DFT results

AgBS<sub>2</sub> (I-42d, No. 122) | DD-RSH-CAM with spin-orbit coupling | calculated band gap 3.29 eV
Ca2FeOsO6 (Cmc21) | r²SCAN+U | calculated band gap 1.22 eV; vs experimental value: Ca2FeOsO6 (P21/c): band gap 1.2 eV
AlInAg<sub>2</sub>Te<sub>4</sub> (P222<sub>1</sub>, No. 17) | HSE06 | calculated band gap 1.44 eV
ilmenite-type ZnGeO<sub>3</sub> (R-3, No. 148) | DD-RSH-CAM with spin-orbit coupling | calculated band gap 5.83 eV
CdZnIn4Sn2As8 (P-42m) | HSE06 | calculated band gap 0.28 eV
Al<sub>2</sub>Ca<sub>5</sub>P<sub>6</sub> (Pbam, No. 55) | HSE06 | calculated band gap 1.19 eV
IrTcSi<sub>3</sub> (Pna2<sub>1</sub>, No. 33) | HSE06 | calculated band gap 0.91 eV
tetragonal CsHfO2F (No. 123) | HSE06 | calculated band gap 4.30 eV
Hf4TiSn3O16 (P2) | HSE06 | calculated band gap 4.89 eV
WNd<sub>2</sub>O<sub>6</sub> (P2<sub>1</sub>2<sub>1</sub>2<sub>1</sub>, No. 19) | HSE06 (remark: 4f levels left out) | calculated band gap 4.83 eV
CaGe (Cmcm, No. 63) | r2SCAN | calculated band gap 0.00 eV
PbTlF<sub>3</sub> (Pnma, No. 62) | HSE06 | calculated band gap 3.78 eV
VTl<sub>5</sub>O<sub>5</sub> (P2<sub>1</sub>, No. 4) | r²SCAN+rVV10 | calculated band gap 2.04 eV
Pb<sub>8</sub>InRbCs<sub>4</sub> (R-3m, No. 166) | HSE06 | calculated band gap 0.69 eV
InBO<sub>2</sub> (R3c, No. 161) | r2SCAN | calculated band gap 1.12 eV
AlCaB<sub>3</sub>O<sub>7</sub> (Pc, No. 7) | DD-r²SCANH | calculated band gap 9.52 eV
π-SnSe | HSE06 | calculated band gap 1.65 eV; vs experimental value: SnSe (cubic pi-SnS type, 64 atoms per cell, P213): band gap 1.28 eV (nanostructure, UV-vis-NIR absorption)
Mo<sub>2</sub>V<sub>2</sub>LiNaO<sub>12</sub> (Cm, No. 8) | HSE06 | calculated band gap 4.07 eV
TiBi<sub>8</sub>F<sub>6</sub> (C2/m, No. 12) | HSE06 | calculated band gap 1.17 eV
LiAlSi7As2 (P-3m1) | HSE06 | calculated band gap 0.00 eV
Bi<sub>2</sub>In<sub>2</sub>Na<sub>2</sub>Sb<sub>5</sub>As (Pm, No. 6) | HSE06 | calculated band gap 0.30 eV
Mg2Pd3O8 (C2/m) | HSE06 | calculated band gap 2.72 eV
ZrO<sub>4</sub>Se (Pnma, No. 62) | r2SCAN | calculated band gap 4.15 eV
SnIn<sub>2</sub>MgAs<sub>4</sub> (I-42m, No. 121) | G0W0 with spin-orbit coupling | calculated band gap 0.91 eV